C6H2KN3O7 (P21/m): calculated and measured properties

Volume: calculated: r2SCAN+rVV10 11.09 Å³/atom | expt.: 11.93 Å³/atom (295 K, diffraction)